DFT results

CrF6Mg (R-3, no. 148) / r²SCAN / density 3.286 g/cm³ / mean distance to the nearest neighbour 1.843 Å / lattice constant a 5.023 Å / lattice constant c 13.20 Å / mean distance from the Mg site to its 6 nearest neighbours 1.982 Å; vs observed: a = 5.091 Å
CuAu-ordered CuInS2 (P-4m2, no. 115), +3% biaxial strain in the (100) plane / r²SCAN / lattice constant c 5.653 Å / density 4.574 g/cm³ / mean distance to the nearest neighbour 2.385 Å / shortest distance from S to its first shell of neighbours 2.339 Å / longest distance from S to its first shell of neighbours 2.526 Å / strain normal to the (100) plane -2.224 %; vs observed: unstrained CuInS2 (chalcopyrite, I-42d): density 4.75 g/cm³; unstrained CuInS2 (P-4m2): a = 3.932, c = 5.498 Å (single crystal, single-crystal X-ray diffraction)
Ge2In2Te7 (Fd-3m, no. 227) / r²SCAN / volume 32 Å³/atom
orthorhombic MgSiN2 (Pna21), -1.2% uniaxial strain along [100] / MACE-MPA-0 (machine-learned potential) / energy relative to the unstrained cell 1.131 meV/atom / uniaxial stress, positive in tension -2.762 GPa
As2LaNi2Zn (P-3m1, no. 164) / HSE / energy of formation -0.8 eV/atom
Hg3Se2SnTe2 (Fmm2, no. 42) / rSCAN / density of states within about 0.2 eV of the Fermi level 0.322 states/eV per atom
Sc3NiIn2 (P4/mmm) / GGA-PBEsol / transverse speed of sound in a polycrystal 2.721 km/s / elastic Debye temperature 335.3 K
BeCdSeTe3Zn2 (Pm, no. 6) / r²SCAN / volume 27 Å³/atom
Ga3NiPt2Zr3 (P-62m, no. 189) / r²SCAN / energy of formation -1.0 eV/atom
B3W2 (Imm2, no. 44) / PET-OMat-S (machine-learned potential) / energy of formation -0.3 eV/atom
HfMoCN (P-6) / r²SCAN / volume 12 Å³/atom
MoNi2 (Cmcm) / r²SCAN+rVV10 / energy of formation 0.0 eV/atom
Ti5NbRh2 (P-4m2) / GGA-PBEsol / energy of formation -0.4 eV/atom
Ir2RhTa3Zr6 (Cmmm, no. 65), +2.25% biaxial strain in the (100) plane, other dimensions held / GGA-PBEsol / density of states within about 0.4 eV of the Fermi level 0.933 states/eV per atom / energy relative to the unstrained cell 20.41 meV/atom / mean in-plane stress, positive in tension 7.460 GPa
Ag3AuInLa (R3m, no. 160) / GGA-PBEsol / shear modulus (Hill average) 37.24 GPa / Young's modulus (Hill average) 99.13 GPa / highest zone-centre vibration of the computed cell 223.7 cm⁻¹ / Poisson's ratio (Hill average) 0.331 / longitudinal speed of sound in a polycrystal 3.747 km/s / transverse speed of sound in a polycrystal 1.883 km/s
TiMo2 (Cmmm), on the lattice of TiNb2 / PET-OMat-S (machine-learned potential) / lowest optical phonon at the zone centre (negative if imaginary) 105.8 cm⁻¹
Pd7Ga (Fm-3m) / r²SCAN / phonon-limited resistivity at 300 K 23 μΩ cm
Al5AsGaP5 (Cm, no. 8), -1% biaxial strain in the (001) plane / GGA-PBEsol / computed smallest direct gap 1.582 eV
Hg2MgS3 (Cc, no. 9), +1.2% uniaxial strain along [010] / B3PW91 / computed smallest direct gap 1.876 eV
wolframite-type MgO4W (P2/c, no. 13) / GGA-PBEsol / volume 11 Å³/atom; vs observed: volume 10.98 Å³/atom (diffraction)
MoNbCSn (P-3m1) / r²SCAN / volume 15 Å³/atom
ordered HgSe0.75Te0.25 (Cm, no. 8) / r²SCAN / energy of formation -0.2 eV/atom
AuTa4 (Fmmm, no. 69) / r²SCAN / lowest optical phonon at the zone centre (negative if imaginary) 30.24 cm⁻¹
ordered Rb0.5Li0.5Cl (P4/nmm, no. 129), +2.4% uniaxial strain along [001], other dimensions held / r²SCAN / lowest optical phonon at the zone centre (negative if imaginary) 40.06 cm⁻¹ / mean electronic relative permittivity 2.411 / long-wavelength refractive index (mean over directions) 1.553 / birefringence (extraordinary less ordinary index) -0.019
MoSe4Sn (Cm, no. 8) / r²SCAN+rVV10 / volume 23 Å³/atom
ordered In2S2Te0.5Se0.5 (Imm2, no. 44) / r²SCAN+D3(BJ) (remark: doubtful) / hole mass (harmonic mean over directions) 3.022 m_e
KNS3 (R3m) / r²SCAN / volume 24 Å³/atom
Ca3SeC3 (Cmmm) / TM / energy of formation -0.6 eV/atom
AsBIn3P3 (R3m, no. 160) / SevenNet-0 (machine-learned potential) / volume 23 Å³/atom
Pt2Al (Fm-3m), on the lattice of Au2Al / HSE / computed band gap 0.0 eV
CdHgSTe (Cm) / HSE / energy of formation -0.4 eV/atom
CuMo5NbPt (Pmm2, no. 25) / r²SCAN / volume 15 Å³/atom